Simulation summary

Calculations on M-YTaO₄ with HSE06+BSE yield a binding energy Eb of the lowest-energy direct exciton of 0.867 eV, a lowest bright exciton energy of 5.321 eV and an index of refraction n at a wavelength of 589 nm accounting for electron-hole attraction of 2.159.

With DFT (PBEsol), we obtain for Nb₂Mo₄RhPt (space group Pmmm, No. 47) a frequency of the lowest Γ-point optical mode (negative values denote imaginary frequencies) of 59.60 cm⁻¹.

Calculations on GaBr₂I (space group P-1, No. 2) with r2SCAN+rVV10 yield a computed VBM–CBM gap of 3.01 eV.

With DFT (PBEsol), we obtain for AgCuF₆ (space group P312, No. 149) (+3.6% shear deformation between [11-20] and [1-100]) (remark: without LO-TO splitting) a highest phonon wavenumber at q = 0 (without LO–TO splitting) of 501 cm⁻¹.

Calculations on In₃Sb₂ (space group P-3m1, No. 164) with r2SCAN meta-GGA (remark: doubtful) yield a room-temperature resistivity of 59.4 μΩ-cm.

With rVV10, we obtain for MnSnS₄ (space group P2/m, No. 10) (+1.5% shear deformation between [010] and [001]) (remark: without LO-TO splitting) a highest phonon wavenumber at q = 0 (without LO–TO splitting) of 320 cm⁻¹.

Measurements on PtS2 (P-3m1) find a band gap of 0.7 eV (powder, quoted from Hulliger). Calculations on 1T-PtS₂ (space group P-3m1, No. 164) with r2SCAN+rVV10 yield a computed VBM–CBM gap of 0.74 eV.

With r2SCAN meta-GGA, we obtain for ZnCN2 (space group R-3m) (remark: doubtful: two programs disagree under PBEsol) a lattice thermal conductivity (κxx + κyy + κzz)/3 at room temperature of 5.265 W/m-K, a lattice thermal conductivity κ⊥ (normal to c) at room temperature of 4.256 W/m-K, a κph ∥ c at room temperature of 7.283 W/m-K and a directionally averaged lattice thermal conductivity at room temperature without isotope scattering of 5.299 W/m-K.

With N12, we obtain for Cu₂ZnTiS₄ (space group I-42m, No. 121) a conduction-band effective mass of 1.18 mₑ.

Calculations on RuCoAl (space group Cmcm, No. 63) with r2SCAN meta-GGA yield a frequency of the lowest Γ-point optical mode (negative values denote imaginary frequencies) of 43.45 cm⁻¹.

With DFT (PBEsol), we obtain for CdRhPdZn (space group F-43m, No. 216) a D(E) averaged from about 0.2 eV below to about 0.2 eV above EF of 0.235 states/eV per atom and a mean magnitude of the group velocity on the Fermi surface of 7.627 10⁵ m/s.

Calculations on HfCo2Cu (space group P4/mmm) with DFT (PBEsol) (remark: without LO-TO splitting) yield a highest phonon wavenumber at q = 0 (without LO–TO splitting) of 253 cm⁻¹.